Computed values

## TaWMoP$_3$ (space group No. 156)
GGA-PBEsol results
density of states within about 0.4 eV of the Fermi energy: 0.403 states/eV per atom

## SnGe7 (space group Amm2), Al substituting for Sn, 1 in 4
GGA-PBE results
substitution energy: -0.04 eV

## LaHg$_2$ (space group No. 191), neutral vacancy on the mercury sublattice, 36 atoms/cell
GGA-PBEsol results
mean radial displacement of the defect's first coordination shell (positive outward): -0.161 Å
largest displacement magnitude among host-lattice atoms: 0.161 Å

## ordered Sn$_{1.5}$GeSi$_{0.5}$N$_4$ (space group No. 12), neutral silicon-on-tin antisite defect (6-fold site), 28-atom supercell, referenced to the pure elements
GGA-PBE results
remark: doubtful: it includes the strain energy of another functional's geometry
ΔE$_f$: -2.98 eV

## Sc$_3$CoC$_4$ (space group No. 71), (010) facet, 6.4 Å thick film
GGA-PBE results
work function φ: 4.05 eV

## BaCuCoAs$_2$ (space group No. 119), (100) facet, 4.1 Å thick film
PW91 results
density of states within about 0.2 eV of the Fermi energy: 0.688 states/eV per atom
spin polarization P close to the Fermi level: -20.66 %
highest spin magnetic moment among all atomic sites: 0.197 Bohr magnetons

## ordered Cs$_{0.25}$Na$_{0.25}$K$_{0.5}$Cl (space group No. 38)
HSE06@PBE results
calculated energy gap: 5.13 eV

## Sb$_2$SeTe$_2$ (space group No. 6), 2D sheet, layer number N = 1
HSE06@PBE results
remark: doubtful
CBM depth below vacuum: 4.20 eV

## MgCO$_3$ (space group No. 62)
HSE results
calculated energy gap: 6.62 eV

## Al$_2$Ru (space group No. 225), (110) facet, 12.2 Å thick film
LDA results
work function φ: 4.67 eV

## perovskite BaSnO$_3$, zirconium substitutional on tin, 1 out of 8
GGA-PBE results
calculated widest gap in the density of states around E$_F$: 1.365 eV
calculated energy of the lowest unoccupied state relative to the highest occupied state: 1.365 eV
lab value: undoped BaSnO3 (cubic perovskite, Pm-3m): band gap = 3.17 eV (single crystal, 5 K, optical absorption)

## Al3InSb4 (space group P-43m)
GGA-PBEsol results
E$_{form}$: -0.10 eV/atom